Calculated properties

tetragonal IrTaTi₄ (P4/mmm) by r²SCAN → shear modulus 61 GPa, E-modulus 161 GPa
rhombohedral C₂NbSc (R3̄m) by r2SCAN+rVV10 → shear modulus 178 GPa, E-modulus 428 GPa
orthorhombic Co₂Te₂Y₅ (Cmcm) by r²SCAN → shear modulus 36 GPa, E-modulus 90 GPa
perovskite barium stannate by r2SCAN+rVV10 → shear modulus 106 GPa, E-modulus 261 GPa; vs observed: shear modulus 99.9 GPa (polycrystal, 95% dense, ultrasonic pulse-echo), Young's modulus 244 GPa (cubic, ceramic, 298 K, about 95% dense)
orthorhombic Ga₅Rh₂Sc₅ (Immm) by r²SCAN → shear modulus 60 GPa, E-modulus 151 GPa
tetragonal BaP₂Rh₂ (I4/mmm) by r²SCAN → shear modulus 49 GPa, E-modulus 126 GPa
rhombohedral F₄₈In₇IrSc₈ (R3̄) by r²SCAN → shear modulus 23 GPa, E-modulus 44 GPa
rhombohedral MoO₆Sr₃ (R3̄) by r2SCAN+U → shear modulus 38 GPa, E-modulus 101 GPa
Ti4MoTe4 (I4/m) by PBEsol → shear modulus 46 GPa, E-modulus 115 GPa
hexagonal Fe₃Zn₄ (P6₃/m) by r²SCAN → shear modulus 54 GPa, E-modulus 143 GPa
skippenite (Bi₂Se₂Te) by r2SCAN+D4 → shear modulus 18 GPa, E-modulus 45 GPa
orthorhombic AlCdSbTe (Pmn2₁) by r2SCAN+rVV10 → shear modulus 21 GPa, E-modulus 56 GPa
In5As3S3 (Pmm2) by r²SCAN → shear modulus 16 GPa, E-modulus 41 GPa
cubic MnTi₃ (Fm3̄m) by r²SCAN → shear modulus 52 GPa, E-modulus 130 GPa
cubic BNaPd₃ (Pm3̄m) by r²SCAN → shear modulus 53 GPa, E-modulus 140 GPa
tetragonal Cr₂O₆V (P4₂/mnm) by r²SCAN → shear modulus 118 GPa, E-modulus 306 GPa
Ti6Ni7Ga16 (Fm-3m) by r²SCAN → shear modulus 79 GPa, E-modulus 199 GPa
rhombohedral C₂Nd₄O (R3̄m) by r2SCAN+D4 → shear modulus 19 GPa, E-modulus 51 GPa
As3Se2 (R-3m) by r2SCAN+rVV10 → shear modulus 17 GPa, E-modulus 45 GPa
MgCu2 (Fd-3m) by r²SCAN → shear modulus 33 GPa, E-modulus 89 GPa; vs observed: shear modulus 36 GPa (Voigt average from measured stiffnesses)
monoclinic Al₂Si₄W₃ (C2) by r²SCAN → shear modulus 156 GPa, E-modulus 376 GPa
triclinic Ba₈Ca₈F₅₆Mo₇Te (P1) by r2SCAN+U → shear modulus 18 GPa, E-modulus 49 GPa
Lu4(Te4O10)(SO4)4 (P-1) by r²SCAN → shear modulus 27 GPa, E-modulus 63 GPa
cubic InNb₆Ta (Pm3̄) by r²SCAN → shear modulus 70 GPa, E-modulus 185 GPa